First-principles data

Experiment gives CeVO4 (I41/amd) a bulk modulus of 118.9 GPa (zircon, high-pressure powder XRD). At the r2SCAN+U, Reuss's bound, as under hydrostatic pressure level, zircon-type cerium orthovanadate shows a bulk modulus of 110 GPa.
At the RPBE, Reuss's bound, as under hydrostatic pressure level, goslarite (ZnSO$_{4}$·7H$_{2}$O) shows a bulk modulus of 14 GPa.
According to r2SCAN, Pd$_{2}$ZrSn [Fm$\bar{3}$m] has an E$_{coh}$ of 5.04 eV/atom.
Experiment gives Sn (Fd-3m) a = 6.489 Å (α, diamond, below 13 C). At the PBE0 level, α-Sn [Fd-3m] shows a unit cell dimension a of 6.546 Å.
Experiment gives Zn3P2 (P42/nmc) a = 8.079, c = 11.397 Å (diffraction). At the HSE06+D3 level, tetragonal zinc phosphide shows a unit cell dimension a of 7.966 Å and a unit-cell edge length c of 11.218 Å.
As measured, GaS (P63/mmc) has a volume of 21.57 Å³/atom (diffraction). At the vdW-DF-cx level, beta-gallium(II) sulfide [P6$_{3}$/mmc] shows a mean atomic volume of 21.6 Å^3/atom.
Experiment gives CdTe (F-43m) a = 6.477 Å (sphalerite, 298 K). At the AM05 level, cadmium telluride shows a unit cell dimension a of 6.521 Å.
When MgAg (Pm-3m) is measured, the C11 is 85 GPa and the C12 is 56 GPa (B2, single crystal, 298 K). According to HSE06+D3, CsCl-type MgAg has an aggregate shear modulus of 37.1 GPa, an isotropic modulus of elasticity E of 96.3 GPa, an isotropic Poisson ratio ν of 0.296, a second-order elastic constant C$_{11}$ of 100 GPa, a second-order elastic constant C$_{12}$ of 67.8 GPa and a second-order elastic constant C$_{13}$ of 67.8 GPa.